| crystal | space group | system | functional | remark | result | expt. |
|---|---|---|---|---|---|---|
| B2 CoFe | - | - | r2SCAN+rVV10 | - | volume per atom 11.3 Å^3/atom | volume 11.66 Å³/atom (diffraction) |
| AlInO3 | P63/mmc | - | MACE-MPA-0 (machine-learned potential) | without LO-TO splitting | highest optical phonon frequency at Γ 726 cm-1 | - |
| Zn5S2SeTe2 | C222 | - | Stillinger-Weber (force field) | - | volume per atom 24.0 Å^3/atom | - |
| Cu3NbP2Cl2 | Fmm2 | at 3 GPa | DFT (PBE) | - | a-axis lattice constant 7.000 Å; b-axis lattice constant 8.227 Å; unit-cell edge length c 10.82 Å; mass density 4.440 g/cm^3; average nearest-neighbour interatomic distance 2.272 Å; ⟨d⟩ from the Nb site to its 2 NNs 2.305 Å | - |
| trigonal Te | - | -1.5% equibiaxial strain in (11-20) | DFT-LDA | - | E_strain 4.177 meV atom⁻¹; half-trace of the in-plane stress tensor (compression negative) -1.447 GPa | - |
| famatinite Cu3SbS4 | I-42m | - | DFT (PBEsol) | doubtful | N(E) within ~0.2 eV of EF 0.243 states/eV per atom | - |
| high tridymite (SiO2) | - | ε_[0001] = +1.6%, uniaxial | DFT (PBEsol) | - | average lateral strain -0.428 % | - |
| InGaO3 | Cm | +3% uniaxial strain along [010] | DFT (PBEsol) | - | volume per atom 12.2 Å^3/atom | unstrained InGaO3 (P63/mmc): volume 11.42 Å³/atom (diffraction) |
| Cu4ICl3 | P-43m | -2% biaxial strain in the (111) plane | GFN1-xTB (tight binding) | - | effective mass of electrons 0.33 m0 | - |
| orthorhombic ordered GeS0.5Se0.5 | Pmn21, No. 31 | - | PBE0@PBE | - | computed bandgap 2.26 eV | GeS0.5Se0.5 (alloy, Pnma): band gap 1.38 eV (polarised absorption and photoreflectance) |
| tetragonal Ti2RuAl3 | I-4m2, No. 119 | -1.2% equibiaxial strain in (001) | DFT (PBEsol) | - | N(E) within ~0.4 eV of EF 0.541 states/eV per atom; E_strain 2.714 meV atom⁻¹; half-trace of the in-plane stress tensor (compression negative) -2.426 GPa | - |
| BaAgFeAs2 | F222 | - | PET-OMat-S (machine-learned potential) | - | volume per atom 23.3 Å^3/atom | - |
| trigonal InGa2Al3N6 | P3m1, No. 156 | - | DFT (PBEsol) | - | volume per atom 11.6 Å^3/atom | - |
| trigonal MoVS2Se2 | P3m1, No. 156 | +1.2% equibiaxial strain in (0001) | PBE+D3(BJ) | - | volume per atom 18.4 Å^3/atom | - |
| trigonal ordered WSe0.75Te1.25 | P3m1, No. 156 | - | HSE06@PBE | - | computed bandgap 0.69 eV | - |
| HfSnO4 | Cmmm | +1% biaxial strain in the (001) plane | DFT (PBE) | - | lowest q = 0 optical phonon frequency ν_opt (minus sign if imaginary) 117.8 cm-1; ⟨ε∞⟩ 4.545 | - |
| trigonal GaBP2 | P3m1, No. 156 | ε_[0001] = +2%, uniaxial | SCAN | - | computed minimum direct band gap 1.431 eV | - |
| cubic perovskite CsSnCl3 | - | - | MS2 | - | effective mass of electrons 0.18 m0 | - |
| tetragonal Ge3SSe2 | I4/mmm, No. 139 | - | MS2 | doubtful: it includes the strain energy of another functional's geometry | formation energy per atom -0.18 eV atom⁻¹ | - |
| rhombohedral Pd3Pb2S2 | R-3m, No. 166 | ε_[11-20] = +1%, uniaxial | DFT (PBE) | - | E_strain 0.284 meV atom⁻¹; longitudinal stress in uniaxial tension (+) or compression (−) 0.418 GPa | - |
| orthorhombic TaOS | Cmmm, No. 65 | - | r2SCAN meta-GGA | - | volume per atom 15.4 Å^3/atom | - |
| hcp Co | - | - | r2SCAN meta-GGA | doubtful | N(E) within ~0.2 eV of EF 0.816 states/eV per atom | - |
| hexagonal Sn3N4 | P63, No. 173 | - | PET-OMAD-S (machine-learned potential) | - | polycrystalline transverse sound velocity 2.447 km s⁻¹; elastic Debye temperature θD 321.5 K | - |
| anatase (TiO2) | - | ε_[001] = +2%, uniaxial | mBJ | - | computed minimum direct band gap 3.581 eV | unstrained TiO2 (anatase, I41/amd): smallest direct gap 3.98 eV (experiment quoted from earlier work) |
| tetragonal AgIn2 | I4/mcm, No. 140 | - | DFT (PBE) | - | N(E) within ~0.2 eV of EF 0.374 states/eV per atom; energy relative to the I4/mmm phase 49.40 meV atom⁻¹ | - |
| MgFe4Ag3O8 | C2/m | - | PBE+U | - | formation energy per atom -1.33 eV atom⁻¹ | - |
| PtFeNi2 | R3m | - | EAM (force field) | - | lowest q = 0 optical phonon frequency ν_opt (minus sign if imaginary) 61.66 cm-1 | - |
| tetragonal Bi2O2Se | I4/mmm, No. 139 | - | DFT (PBEsol) | without LO-TO splitting | highest optical phonon frequency at Γ 433 cm-1 | - |
| fluorite CdF2 | Fm-3m | on the lattice of CaF2 | rev-vdW-DF2 | - | lowest q = 0 optical phonon frequency ν_opt (minus sign if imaginary) 186.5 cm-1 | - |
| B1 KI | - | at 3 GPa | r2SCAN+D3(BJ) | - | mh* (harmonic average over directions) 0.848 m0 | - |
| trigonal In4Al2P3Sb3 | P3m1, No. 156 | ε_[0001] = +1.5%, uniaxial | DFT (PBEsol) | - | volume per atom 28.3 Å^3/atom | - |
| monoclinic La3Al3N2O6 | Cm, No. 8 | - | MACE-MPA-0 (machine-learned potential) | without LO-TO splitting | highest optical phonon frequency at Γ 890 cm-1 | - |